Simulation summary

TPSS run on LiYO2 (P4/nmm), on the lattice of LiBiO2 finished: computed band gap = 1.99 eV
PBEsol+DMFT run on RhIn3 (P42/mnm) finished: computed band gap = 0.00 eV
optB86b-vdW run on Pb4H6Cl10Si4 (No. 2), at 4.5 GPa finished: computed band gap = 1.89 eV
HSE06+D3 run on C4H12Br6O4Ta2 (P-1), -4.5% biaxial strain in the (001) plane finished: computed band gap = 3.59 eV
HSE06 run on Ba2MgSeO6 (No. 225), -2.4% biaxial strain in the (001) plane finished: computed band gap = 2.67 eV
HSE06 run on Au2Ag6Sb (No. 71) finished: computed band gap = 0.00 eV
GW (G₀W₀@PBE) run on rock-salt lithium chloride (No. 225) finished: computed band gap = 9.08 eV [measured: band gap = 9.4 eV (NaCl structure)]
MS-B86bl run on Au2In2SnSb (No. 160) finished: computed band gap = 0.00 eV
HSE06 run on sodium orthophosphate (No. 121), on the lattice of Ag3PO4 finished: computed band gap = 5.32 eV
HSE06+D3 run on C26H16Se2 (No. 14) finished: computed band gap = 2.88 eV
GW (G₀W₀@r2SCAN) run on La2Sc3GaN6 (No. 6), on the lattice of Y2Sc3GaN6 finished: computed band gap = 0.39 eV
PBEsol+DMFT run on Ag2CuF4 (No. 64), -0.5% biaxial strain in the (001) plane finished: computed band gap = 1.95 eV
r2SCAN run on Fe2AlB2 MAB phase, spins up-up-down finished: computed band gap = 0.00 eV [measured: Fe2AlB2 (Cmmm): band gap = 0 eV (metallic, no gap)]
HSE06 run on Fe3Ni7 (No. 12), +4.5% biaxial strain in the (001) plane finished: computed band gap = 0.00 eV
HSE06 run on NbRu2Co (No. 25) finished: computed band gap = 0.00 eV
optB88-vdW run on ZrTi2S (Cmcm) finished: computed band gap = 0.00 eV